First-principles data

Q: What does DFT-HSE06 give for the (100) surface of MnPt7Si2 (I4/mmm) (5.9 Å film) (remark: not the ground state; doubtful: it includes the strain energy of another functional's geometry)?
A: The surface energy is 1.88 J/m2.

Task: estimate the HISS result for the AlGaPd(100) surface (I4mm) (6.7 Å thick).
Answer: density of states within about 0.2 eV of the Fermi level 0.348 states/eV per atom

Q: What does DFT-r2SCAN give for a bismuth substitutional on silicon (Bi_{Si}) (site 8 of 8) in Si₄CGe₃ (Pmm2) (6.25% Bi-doped)?
A: The density of states within about 0.4 eV of the Fermi level is 0.092 states/eV per atom.

Q: What does GFN1-xTB (tight binding) give for hexagonal BN?
A: The volume is 9.3 Å³/atom.
As measured, it has a volume of 9.04 Å³/atom (diffraction).

Q: What does DFT-PBEsol give for LaFeSi3 (I4mm) (remark: without LO-TO splitting)?
A: The top optical phonon is 396 cm-1.

Q: What does AM05 give for Al substituting for Ni (site 3 of 4) in Fe2CoNi4 (R3m) (25% Al)?
A: The density of states within about 0.4 eV of the Fermi level is 1.079 states/eV per atom, the spin polarisation near the Fermi level is -46.06 %, the net spin moment of the cell is 7.921 μB and the largest spin moment on one atom is 2.510 μB.

Q: What does DFT-PBEsol give for Mn3Ga4 (R-3m)?
A: The transverse speed of sound in a polycrystal is 2.558 km/s and the elastic Debye temperature is 354.6 K.

Task: estimate the DFT (LDA) result for a molybdenum substitutional on zirconium (Mo_{Zr}) in ZrHfN₂ (P6̄m2) (substitution level 1/9).
Answer: density of states within about 0.4 eV of the Fermi level 0.281 states/eV per atom

Q: What does DFT-HSE06 give for the GaZn₃Pt₄(100) surface (I4/mmm) (4.0 Å thick)?
A: The work function is 4.79 eV.

Q: What does DFT-HSE06 give for a copper substitutional on iron (Cu_{Fe}) in Fe₂SrP₄ (I4/mmm) (substitution level 1/8) (remark: doubtful: the average over energy may be far from the value at the Fermi level itself, and can even change the other way)?
A: The density of states within about 0.4 eV of the Fermi level is 0.346 states/eV per atom.

Task: estimate the DFT-r2SCAN result for the CuAg₄(001) surface (C2/c) (9.2 Å thick).
Answer: density of states within about 0.2 eV of the Fermi level 0.302 states/eV per atom

Task: estimate the N12-SX result for InSbSe₃ (P3m1).
Answer: calculated smallest direct gap 1.058 eV
In the lab, InSbSe3 (Pnma) shows a band gap of 0.92 eV (optical measurement).

Q: What does DFT-PBEsol give for a magnesium substitutional on zinc (Mg_{Zn}) in antiperovskite ZnNi₃C (substitution level 1/8)?
A: The density of states within about 0.4 eV of the Fermi level is 0.631 states/eV per atom.

Task: estimate the DFT-r2SCAN result for a neutral vacant indium site (Va_{In}) (site 6 of 7) in AlIn₇P₆As₂ (R3m) (48-atom simulation cell).
Answer: mean outward shift of the defect site's first shell of neighbours -0.347 Å and largest shift of a host atom 0.380 Å

Q: What does PET-OMat-S (machine-learned potential) give for Pd2AgSn2 (P-3m1) (remark: without LO-TO splitting)?
A: The top optical phonon is 176 cm-1.

Task: estimate the optB88-vdW result for a neutral C interstitial in Ba3Rh2BiO9 (P-3m1) (30-atom cell).
Answer: net spin moment of the cell 2.002 μB and largest spin moment on one atom 0.641 μB

Task: estimate the r2SCAN+D3(BJ)-ATM result for the Bi₂CaO₄(110) surface (C2/m) (13.3 Å thick).
Answer: surface energy 0.79 J/m2

Q: What does DFT-r2SCAN give for OsThSi₃ (I4mm)?
A: The volume is 17.9 Å³/atom.

Task: estimate the DFT (LDA) result for a selenium substitutional on sulfur (Se_{S}) (4-fold site) in Rh₃S₈ (R3̄) (substitution level 1/24) (remark: doubtful: it includes the strain energy of another functional's geometry).
Answer: substitution energy 0.44 eV

Task: estimate the DFT-HSE06 result for the WHfO₄(110) surface (I4₁md) (9.6 Å thick).
Answer: electron affinity 4.36 eV

Q: What does HSE03 give for a platinum substitutional on copper (Pt_{Cu}) in CuPS₃ (P4₂/mnm) (12.5% Pt-doped)?
A: The net spin moment of the cell is 1 μB and the largest spin moment on one atom is 0.394 μB.

Q: What does HISS+SOC give for a two-dimensional crystal of HfAg₂Cl₆ (P3̄1m) (thickness of 2 layers)?
A: The calculated band gap is 4.84 eV.

Q: What does DFT-HSE06 give for the (100) surface of MnFeGe (Pnma) (12.8 Å film)?
A: The calculated band gap is 0.00 eV.

Task: estimate the DFT-PBEsol result for the Ti₃WC₄(100) surface (I4/mmm) (6.4 Å thick).
Answer: work function 3.87 eV

Task: estimate the r2SCAN+D3(BJ) result for Zn substituting for Ag in PtAg3 (Pm-3m) (1 in 24).
Answer: density of states within about 0.4 eV of the Fermi level 0.256 states/eV per atom

Task: estimate the r2SCAN+SOC result for the Bi₂Pd₅Sr(001) surface (Immm) (5.7 Å thick).
Answer: density of states within about 0.2 eV of the Fermi level 0.632 states/eV per atom

Task: estimate the DFT-HSE06 result for Zn₃Cd₃Te₄Se₂ (Cm).
Answer: density 5.552 g/cm³, mean distance to the nearest neighbour 2.613 Å, lattice constant a 19.15 Å, lattice constant b 4.382 Å, lattice constant c 8.797 Å and β of the conventional cell 103.2 °

Task: estimate the BEEF-vdW result for the Cu₂Ag₃Co(112̄0) surface (P3m1) (5.4 Å thick).
Answer: density of states within about 0.2 eV of the Fermi level 0.524 states/eV per atom and largest spin moment on one atom 1.842 μB

Q: What does DFT-r2SCAN give for the Ga₂Mo₂Ti(100) surface (P4/mbm) (6.7 Å thick)?
A: The calculated band gap is 0.00 eV.

Task: estimate the HISS result for SrRa₂Po₃ (P3̄m1).
Answer: calculated band gap 2.37 eV

Q: What does HISS give for Cu₃SbTe₄ (I4̄2m)?
A: The density of states within about 0.4 eV of the Fermi level is 0.121 states/eV per atom.

Task: estimate the DFT-HSE06 result for neutral zinc on the aluminum site (Zn_{Al}) in Al₃Zn₄ (P6₃/m) (supercell size: 28 atoms, chemical potential limit: Al-rich) (remark: doubtful: it includes the strain energy of another functional's geometry).
Answer: defect formation energy -0.25 eV